| formula | space group | method | calculated E_gap [eV] | experiment |
|---|---|---|---|---|
| Fr2KV3F12 | R-3 | HSE06 | 3.33 | - |
| antimony arsenide | R3m | HSE06 | 0.00 | band gap 0 eV (metallic, no gap) |